ScS2 (C2/m); r2SCAN; lattice thermal conductivity along a at 300 K by the Boltzmann equation in r2SCAN: 3.80 W/(m K); lattice thermal conductivity along b at 300 K by the Boltzmann equation in r2SCAN: 10.03 W/(m K); lattice thermal conductivity along c at 300 K by the Boltzmann equation in r2SCAN: 9.34 W/(m K); free path beyond which half of the heat is carried at 300 K by the Boltzmann equation in r2SCAN: 28.3 nm; mean lattice thermal conductivity with one isotope of each element at 300 K by the Boltzmann equation in r2SCAN: 7.80 W/(m K); share of the heat-carrying phonons' scattering that is by four-phonon collisions at 300 K by the Boltzmann equation in r2SCAN: 9.6 %
tetragonal silver gallium sulfide; r2SCAN+rVV10; lattice thermal conductivity along a at 300 K by the Boltzmann equation in r2SCAN: 0.99 W/(m K); lattice thermal conductivity along b at 300 K by the Boltzmann equation in r2SCAN: 0.99 W/(m K); lattice thermal conductivity along c at 300 K by the Boltzmann equation in r2SCAN: 0.85 W/(m K); free path beyond which half of the heat is carried at 300 K by the Boltzmann equation in r2SCAN: 6.1 nm; mean lattice thermal conductivity with one isotope of each element at 300 K by the Boltzmann equation in r2SCAN: 0.95 W/(m K); share of the heat-carrying phonons' scattering that is by four-phonon collisions at 300 K by the Boltzmann equation in r2SCAN: 34.9 %; vs experiment: thermal conductivity 1.5 W/(m K) (in the basal plane, 300 K), thermal conductivity 1.4 W/(m K) (along c, 300 K)
calcium hafnate (CaHfO3) (Cmcm, orthorhombic); r2SCAN; lattice thermal conductivity along a at 300 K by the Boltzmann equation in r2SCAN: 13.77 W/(m K); lattice thermal conductivity along b at 300 K by the Boltzmann equation in r2SCAN: 4.45 W/(m K); lattice thermal conductivity along c at 300 K by the Boltzmann equation in r2SCAN: 7.49 W/(m K); free path beyond which half of the heat is carried at 300 K by the Boltzmann equation in r2SCAN: 19.2 nm; mean lattice thermal conductivity with one isotope of each element at 300 K by the Boltzmann equation in r2SCAN: 8.61 W/(m K); share of the heat-carrying phonons' scattering that is by four-phonon collisions at 300 K by the Boltzmann equation in r2SCAN: 10.0 %
Bi4O7 (P-1, triclinic); r2SCAN; lattice thermal conductivity along a at 300 K by the Boltzmann equation in r2SCAN: 1.08 W/(m K); lattice thermal conductivity along b at 300 K by the Boltzmann equation in r2SCAN: 0.90 W/(m K); lattice thermal conductivity along c at 300 K by the Boltzmann equation in r2SCAN: 1.41 W/(m K); free path beyond which half of the heat is carried at 300 K by the Boltzmann equation in r2SCAN: 5.6 nm; mean lattice thermal conductivity with one isotope of each element at 300 K by the Boltzmann equation in r2SCAN: 1.14 W/(m K); share of the heat-carrying phonons' scattering that is by four-phonon collisions at 300 K by the Boltzmann equation in r2SCAN: 22.7 %